formula	space group	case	theory	result	experiment
InGa5As6	Pmm2, No. 25	-	GFN1-xTB (tight binding)	volume 24.2 Å³/atom	-
Ba2TlTaO6	Fm-3m, No. 225	-	PBE0	volume 14.9 Å³/atom	-
SrNi2As2	I4/mmm	+3% biaxial strain in the (100) plane	PBEsol+DMFT	theoretical energy band gap 0.00 eV	unstrained SrNi2As2 (I4/mmm): band gap = 0 eV (a metal, no gap)
alpha-CdP2	-	uniaxial strain ε = -1.5% along [010]	r2SCAN50	theoretical energy band gap 4.24 eV	unstrained CdP2 (phase not stated): band gap = 2.02 eV
RbFeSe2	C2/c, No. 15	-	HSE12s	theoretical energy band gap 2.37 eV	-
L12 PtNi3	Pm-3m	-	BEEF-vdW	total magnetic moment per atom 0.62 Bohr magnetons per atom	saturation moment per atom = 0.38 μB (Cu3Au type (L1_2), ordered, annealed, ordered; extrapolated to 0 K)
In4HgSeTe2	P2/m, No. 10	-	HSEsol	theoretical energy band gap 0.00 eV	-
Cd2TiSe2S2	Fmm2, No. 42	-	DFT (r2SCAN)	volume 27.5 Å³/atom	-